Calculated properties

| formula | space group | case | theory | remark | IP [eV] | lab value |
|---|---|---|---|---|---|---|
| MgCd2S2Se | P3m1 | (11-20) surface, 4.2 Å film | HSE06@PBE | - | 6.83 | - |
| AlBP2 | P3m1 | (11-20)-oriented surface, t_film = 13.9 Å | DFT (PBE) | - | 4.55 | - |
| CsRbSiBrI5 | Imm2 | (010)-oriented surface, t_film = 7.9 Å | DFT (PBEsol) | - | 5.64 | - |
| ZrO2 | Pca21 | (010)-oriented surface, t_film = 15.2 Å | HSE06@PBE | - | 8.22 | - |
| InTaS2Se2 | Pm | nanosheet, 2-layer slab | vdW-DF-cx | doubtful | 5.78 | - |
| KCl | - | (110)-oriented surface, t_film = 20.3 Å | DFT (r2SCAN) | - | 6.07 | KCl (Fm-3m): ionisation energy = 8.6 eV (slow-electron absorption) |
| PbSe | Cmcm | nanosheet, 1-layer | rev-vdW-DF2 | - | 4.64 | - |
| BiSb3Se3Te3 | Cm | nanosheet, 1-layer | LAK | doubtful | 4.91 | - |
| Ca2PbO4 | Pbam | (010)-oriented surface, t_film = 9.9 Å | PBE+D3 | - | 5.01 | - |
| MgO | - | (001)-oriented surface, t_film = 6.3 Å | rSCAN | - | 5.53 | MgO (Fm-3m): ionisation energy = 9.1 eV (UPS) |
| Li2GeO3 | Cmc21 | (100)-oriented surface, t_film = 9.7 Å | DFT (PBEsol) | - | 6.12 | - |
| rutile MgF2 | P42/mnm | (001)-oriented surface, t_film = 4.5 Å | HSE06@PBE | - | 9.36 | - |